Computed values

At the DFT-PBE level, SiSe$_{2}$ in No. 122 shows a formation energy of -0.42 eV per atom. In the lab, SiSe2 (phase not stated) shows a formation enthalpy of -177.6 kJ/mol (single crystal, 298.15 K, fluorine combustion calorimetry).
According to DFT-PBEsol, CdHg3Zn2Te6 in P1 has a formation energy of -0.26 eV per atom.
According to PET-MAD-S 1.6 (machine-learned potential), ordered W$_{0.5}$Mo$_{0.5}$ in No. 47 has a formation energy of 0.00 eV per atom.
At the DFT-PBEsol level, GaInCdS$_{4}$ in No. 40 shows a formation energy of -0.64 eV per atom.
According to DFT-PBEsol, Zn$_{2}$AsI in No. 156 has a formation energy of -0.29 eV per atom.
At the DFT-PBE level, Lu$_{2}$RbCsSe$_{4}$ in No. 12 shows a formation energy of -1.67 eV per atom.
At the PET-OMAD-S (machine-learned potential) level, CuIr$_{2}$ in No. 140 shows a formation energy of 0.39 eV per atom.
At the DFT-PBEsol level, VCo2Sn in Fm-3m shows a formation energy of -0.12 eV per atom.
According to DFT-PBE, Pb$_{2}$MgCa$_{2}$Sr in No. 31 has a formation energy of -0.43 eV per atom.
According to MS2, SnPbO$_{3}$ in No. 161 (remark: doubtful: it includes the strain energy of another functional's geometry) has a formation energy of -1.62 eV per atom.
At the DFT-r2SCAN level, GaAlAg$_{2}$Te$_{4}$ in No. 82 shows a formation energy of -0.39 eV per atom.
According to DFT-PBE, GaSc$_{2}$PO$_{7}$ in No. 8 (remark: doubtful: it includes the strain energy of another functional's geometry) has a formation energy of -2.69 eV per atom.
At the DFT-r2SCAN level, HfWO$_{4}$ in No. 47 (remark: doubtful) shows a formation energy of -2.79 eV per atom.
According to SevenNet-0+D3(BJ) (machine-learned potential), Ca3BN3 in P4/mmm has a formation energy of -1.26 eV per atom.
According to PET-OMAD-S (machine-learned potential), NbTaN in No. 156 has a formation energy of -0.97 eV per atom.
According to rev-vdW-DF2, a sheet of GeSb2Te4 in R3m (1 layer) has a formation energy of -0.06 eV per atom.
At the DFT-PBE level, MgSrC$_{2}$O$_{6}$ in No. 26 shows a formation energy of -2.11 eV per atom.
At the DFT-PBEsol level, ordered Sn$_{0.5}$Ge$_{0.25}$Si$_{0.25}$ in No. 160 (remark: doubtful: it includes the strain energy of another functional's geometry) shows a formation energy of 0.08 eV per atom.
According to PET-OMat-S (machine-learned potential), ordered Ta$_{0.75}$Nb$_{0.25}$C in No. 221 has a formation energy of -0.61 eV per atom.
According to DFT-PBEsol, In5GaAl2P6Sb2 in Pm has a formation energy of -0.19 eV per atom.
According to DFT (LDA), Sc2O3 in R-3 (remark: doubtful: it includes the strain energy of another functional's geometry) has a formation energy of -3.85 eV per atom. Measurements on Sc2O3 (Ia-3) find a formation enthalpy of -1908 kJ/mol, or -3.956 eV/atom (298 K, Kubaschewski thermochemical tables).
According to LAK, Y$_{4}$AsO$_{4}$Cl in No. 10 (remark: doubtful: it includes the strain energy of another functional's geometry) has a formation energy of -3.31 eV per atom.
At the PBE+D3(BJ) level, NbBr4 in C2/m shows a formation energy of -1.13 eV per atom.
At the DFT (LDA) level, AlCo in No. 12 (remark: doubtful: it includes the strain energy of another functional's geometry) shows a formation energy of -0.49 eV per atom. In experiments on AlCo (cubic, Pm-3m), the formation enthalpy is -110.5 kJ/mol (298 K).
At the DFT-PBEsol level, alpha-Bi$_{2}$Mg$_{3}$ in No. 164 shows a formation energy of -0.24 eV per atom. When it is measured, the formation enthalpy is -126.8 kJ/mol.
At the DFT-r2SCAN level, ordered Ga$_{0.5}$Al$_{0.5}$P in No. 8 (remark: doubtful: it includes the strain energy of another functional's geometry) shows a formation energy of -0.63 eV per atom.
According to PET-MAD-S 1.6 (machine-learned potential), Sc$_{2}$Ba$_{3}$S$_{6}$ in No. 139 has a formation energy of -2.39 eV per atom.
At the MACE-MPA-0 (machine-learned potential) level, CoFeSeTe in No. 25 (remark: doubtful: it includes the strain energy of another functional's geometry) shows a formation energy of -0.18 eV per atom.
According to PET-MAD-S 1.6 (machine-learned potential), WNbSe$_{4}$ in No. 12 (remark: doubtful: it includes the strain energy of another functional's geometry) has a formation energy of -0.78 eV per atom.
At the DFT-PBEsol level, Ni$_{3}$MgK$_{4}$F$_{12}$ in No. 229 (remark: not the ground state) shows a formation energy of -2.42 eV per atom.
According to DFT-PBEsol, NiAl3 in C2/m has a formation energy of -0.23 eV per atom. Experimentally, NiAl3 (orthorhombic, Pnma) has a formation enthalpy of -36 kcal/mol (298 K).
According to PET-MAD-S 1.6 (machine-learned potential), ZrHfGe$_{2}$S$_{2}$ in No. 99 has a formation energy of -1.26 eV per atom.